rocksalt NdN; vdW-DF2; volume per atom: 18.2 Å^3/atom [expt.: volume = 16.87 Å³/atom (diffraction)]
CsLu7S11 (Cmce); revPBE+D3; volume per atom: 24.4 Å^3/atom [expt.: volume = 25.13 Å³/atom (293 K, diffraction)]
B1 SrS; vdW-DF-cx; volume per atom: 26.8 Å^3/atom [expt.: volume = 27.26 Å³/atom (diffraction)]
D022 TaAl$_{3}$ (I4/mmm, tetragonal); HSE06+D3; volume per atom: 15.0 Å^3/atom [expt.: volume = 15.75 Å³/atom (293 K, diffraction)]
Ta4AlC3 (P63/mmc); r2SCAN-L; volume per atom: 12.8 Å^3/atom [expt.: volume = 12.64 Å³/atom (293 K, diffraction)]
inverse Heusler Fe$_{2}$CoSi; MS2; volume per atom: 10.7 Å^3/atom
Tl$_{2}$S (R3, rhombohedral); r2SCAN0; volume per atom: 31.0 Å^3/atom [expt.: volume = 28.91 Å³/atom (diffraction)]
zincblende AlP (F$\bar{4}$3m, cubic); rev-vdW-DF2; volume per atom: 20.7 Å^3/atom
1T-PtS$_{2}$; rev-vdW-DF2; volume per atom: 18.3 Å^3/atom [expt.: volume = 18.26 Å³/atom (diffraction)]
Os2Si3 (Pbcn); OFR2; volume per atom: 14.0 Å^3/atom [expt.: volume = 13.74 Å³/atom (diffraction)]
Heusler Ni2MnSn (Fm-3m); HSEsol; volume per atom: 13.4 Å^3/atom [expt.: volume = 13.91 Å³/atom (diffraction)]
NiO (Fm$\bar{3}$m, cubic); optB88-vdW; volume per atom: 9.2 Å^3/atom [expt.: volume = 9.08 Å³/atom (diffraction)]
UAs2 (P4/nmm); r2SCAN+D3; volume per atom: 21.4 Å^3/atom [expt.: volume = 21.15 Å³/atom (diffraction)]
MgCu2 (Fd-3m); r2SCAN+rVV10; volume per atom: 13.9 Å^3/atom [expt.: volume = 14.42 Å³/atom (diffraction)]
MgAl$_{2}$O$_{4}$ spinel (Fd$\bar{3}$m, cubic); BEEF-vdW; volume per atom: 9.8 Å^3/atom [expt.: volume = 9.87 Å³/atom (diffraction)]
Sr(OH)$_{2}$ (Pnma, orthorhombic); optB88-vdW; volume per atom: 11.7 Å^3/atom
TmPO4 (I41/amd); MS2; volume per atom: 11.4 Å^3/atom [expt.: volume = 11.62 Å³/atom (diffraction)]
otavite (CdCO$_{3}$); rev-vdW-DF2; volume per atom: 11.6 Å^3/atom [expt.: volume = 11.39 Å³/atom (diffraction)]
η-TiNi$_{3}$; r2SCAN0; volume per atom: 11.1 Å^3/atom [expt.: volume = 11.67 Å³/atom (diffraction)]
rock-salt NaBr (Fm-3m); vdW-DF3-opt2; volume per atom: 25.9 Å^3/atom [expt.: volume = 26.65 Å³/atom (305 K, diffraction)]
Cr5B3 (I4/mcm); PBE; volume per atom: 9.2 Å^3/atom [expt.: volume = 9.18 Å³/atom (diffraction)]
TlAsSe2 (#14); r2SCAN0; volume per atom: 29.2 Å^3/atom [expt.: volume = 27.29 Å³/atom (293 K, diffraction)]
YMnO3 (P63cm); HSEsol; volume per atom: 12.0 Å^3/atom [expt.: volume = 12.41 Å³/atom (293 K, diffraction)]
Ni3S2 (R32); optB86b-vdW; volume per atom: 13.2 Å^3/atom [expt.: volume = 13.50 Å³/atom (diffraction)]